Crystal	Space group	System	measured	Functional	Remark	Calculated Eg [eV]
SrHfS3	P4mm, no. 99	-	-	RPBE	-	0.6
ordered Na2S0.5Se0.5	Amm2, no. 38	-	-	WC	-	1.3
Hg2PBr	R3m, no. 160	lattice fixed to that of Hg2PI	-	PBE+D3	-	0.0
C54 TiSi2	-	+2% isotropic strain within the (001) plane	unstrained TiSi2 (Fddd): band gap = 0 eV (a metal, no gap)	PBEsol	-	0.0
ordered Ge0.5Sn0.5S0.5Te0.25Se0.25	Pmm2, no. 25	-	-	PBE	-	0.0
CO2	P6222	at 6 GPa	-	GW (G0W0 from PBE)	-	9.5
ordered RbGeBr1.5I1.5	Cm, no. 8	lattice fixed to that of Cs2Ge2Br3I3	-	HSE06@PBE	-	0.9
PbBi2ZrO6	R3, no. 146	R3 chemical order, 40% hetero-pairs	-	HSE06	-	3.2
ordered W0.5Mo0.5S1.5Se0.5	P3m1, no. 156	-	-	GLLB-SC	-	1.2
Al3BAs4	Cm, no. 8	-	-	HSE06@PBE	-	0.9
CdInTeSe	P4/mmm	+3% uniaxial strain along [110]	-	PBE+rVV10L	-	0.0
YSc2InN4	P2/m, no. 10	-	-	HSE06	-	1.9
ordered Hf0.5Zr0.5Si0.5Ge0.5Te4	-	ultrathin sheet, uniaxial Δa/a0 = -1%, with a the shortest lattice vector	-	HSE06@PBE	-	1.3
Ti4NbN5	R-3m, no. 166	-	-	revPBE	-	0.0
ZnI2O6	P21, no. 4	-1.5% isotropic strain within the (001) plane	unstrained ZnI2O6 (P21): band gap = 3.9 eV (powder, optical absorption edge)	PBE0@PBE	-	5.5
ordered ScIn0.5Ga0.5O3	P-3m1, no. 164	under uniaxial strain of +3% in the [11-20] direction	-	HSE06	-	3.5
GeBiSb3Te7	P3m1, no. 156	-	-	HSE06	doubtful: the step to a band edge, which was taken from another method's bands, may not hold here	0.4
Mn2Co4GeSb	R-3m, no. 166	-	-	LDA (VWN)	-	0.0
B2 PdAl	-	-	-	r²SCAN+SOC	-	0.0
open-framework Si (Si24)	-	-	band gap = 1.29 eV (powder, optical absorption edge)	PBEsol	-	0.4
Mg2Cd4S5Se	P3m1, no. 156	-	-	HSE06@PBE	-	2.3
Ge3HfO8	P2/m, no. 10	-	-	SCAN	-	2.1
LaTaO4	C2/c, no. 15	lattice fixed to that of YTaO4	-	HSE06+D3(BJ)	-	5.7
ordered Mo0.5W0.5S2	P-6m2, no. 187	+2% biaxial (0001) strain at constant perpendicular cell length	unstrained Mo0.5W0.5S2 (alloy, P63/mmc): band gap = 1.4 eV (photoluminescence at ambient conditions)	r2SCAN	-	0.6